r²SCAN+rVV10 gives Nb$_{2}$MoReS$_{8}$ (P3m1) a unit cell dimension a of 3.275 Å, a unit-cell parameter c of 24.32 Å, a theoretical density of 5.325 g/cm^3 and an average nearest-neighbour interatomic distance of 2.436 Å.
r²SCAN gives PtCu$_{2}$Al$_{3}$ (P-3m1) a unit cell dimension a of 4.237 Å, a unit-cell parameter c of 5.177 Å, a theoretical density of 8.318 g/cm^3 and an average nearest-neighbour interatomic distance of 2.544 Å.
r²SCAN gives ordered CuInSi$_{0.5}$Ge$_{0.5}$Se$_{4}$ (C2) a V/N of 25.5 Å³ per atom.
PBEsol predicts that ZrAgGa (P63/mmc) (remark: without LO-TO splitting) has a maximum zone-center phonon frequency (no LO-TO splitting) of 223 1/cm.
HSE06 gives Ba$_{2}$TiSnO$_{6}$ (P4/mmm) ([001], [110] shear strain component = +5.4%) a computed direct band gap of 4.410 eV, a strain energy of 14.32 meV/atom and a tangential stress of 6.399 GPa.
r²SCAN gives Sr2AuSbO6 (C2/m) a bulk elastic modulus of 120 GPa.
SevenNet-l3i5 (machine-learned potential) predicts that SnSb3 (R-3m) (+2% uniaxial strain along [11-20]) has a strain energy of 1.425 meV/atom and a uniaxial stress σ (positive in tension) of 0.719 GPa.
PBEsol predicts that Rb2LiCrH6 (P-3m1) has a lowest optical-branch frequency at the BZ center (negative for an imaginary mode) of 54.80 1/cm.
PET-OMat-S (machine-learned potential) predicts that ordered Mg$_{0.5}$Zn$_{0.5}$LaIn (Cmcm) has an E$_{f}$ of -0.35 eV/atom.
PBEsol predicts that Na$_{2}$ZnSiS$_{4}$ (I-4) (at 2 GPa) has an electron band mass of 0.28 m_0.
AM05 predicts that MgZn$_{5}$S$_{6}$ (C222) (-3% strain along [001], no Poisson relaxation) has a hole effective mass (harmonic mean over directions) of 0.454 m_0.
r²SCAN gives a sheet of TaS2 a vacuum work function of 6.06 eV.
r²SCAN+D3(BJ) gives C$_{16}$H$_{8}$Br$_{2}$N$_{2}$O$_{2}$ (P2$_{1}$/c) a computed direct band gap of 1.062 eV. Experimentally, C16H8Br2N2O2 (P21/c) has an optical gap of 1.7 eV (film, UV-vis absorption edge).
LDA predicts that Nb$_{5}$Mn$_{4}$Ru (P4/mmm) has a N(E) within ~0.2 eV of E$_{F}$ of 0.548 states/eV per atom.
r²SCAN predicts that Pd$_{3}$Tl$_{2}$SeS (R3m) has a V/N of 20.7 Å³ per atom.
PET-OMat-S (machine-learned potential) gives Ca$_{8}$BiAsTe$_{4}$Br$_{2}$ (C222) an E$_{f}$ of -1.54 eV/atom.
AM05 predicts that wolframite InTaO$_{4}$ ([100], [010] shear strain component = +0.75%) has a computed direct band gap of 3.659 eV.
PBEsol predicts that Hf$_{2}$RhCu$_{3}$ (P4mm) has a V/N of 15.1 Å³ per atom.
r²SCAN gives TaNi$_{2}$Al$_{5}$ (I4/mmm) (at 6 GPa) a stiffness matrix element C33 of 276.4 GPa, a stiffness matrix element C44 of 132.6 GPa, a Poisson's ratio ν$_{H}$ in the Hill approximation of 0.248, a polycrystalline longitudinal sound velocity of 6.887 km s⁻¹, a transverse sound velocity v$_{t}$ of the polycrystalline aggregate of 3.984 km s⁻¹ and a θ$_{D}$ from elastic constants of 556.6 K.
HSE06 gives NaAu$_{3}$ZrTe$_{4}$ (P-42m) (under biaxial strain of -1.2% in the (100) plane) a V/N of 30.4 Å³ per atom.
PBEsol gives LiCuVF$_{6}$ (P312) a net spin moment of 0.11 μB per atom.
HSE06 gives Fe$_{6}$In$_{2}$SnPb$_{3}$ (Imm2) (at 3 GPa) (remark: not the ground state) a net spin moment of 1.36 μB per atom.
MACE-MPA-0 (machine-learned potential) gives Pb$_{3}$ZrTiRuO$_{9}$ (Amm2) (under biaxial strain of +2.4% in the (100) plane) a strain energy of 6.773 meV/atom and a mean biaxial stress (tension positive) of 3.040 GPa.
PBEsol predicts that ordered In$_{0.5}$Al$_{0.5}$WO$_{4}$ (P-3m1) has a bulk elastic modulus of 45 GPa.